We ran PET-OMAD-S (machine-learned potential) on MnP-type WP (Pnma) (+1.5% biaxial strain in the (001) plane) and found that its average volume per atom is 14.5 Å3/atom. Experimentally, unstrained WP (Pnma) has a volume of 14.39 Å³/atom (diffraction).

We ran DFT (LDA) on Ba3Mg2Ta3Sb10 (Amm2) and found that its electronic DOS in a window of about ±0.4 eV centered on the Fermi energy is 0.671 states/eV per atom.

When ErNbS4 (I-4m2) is calculated with DFT-PBEsol, the unit-cell edge length a is 4.984 angstrom, the c is 10.95 angstrom, the volumetric mass density is 4.744 g cm⁻³ and the average distance from each atom to its closest neighbor is 2.448 angstrom.

We ran DFT-PBEsol on Al5P2As2Sb (Imm2) and found that its bulk modulus B is 73 GPa.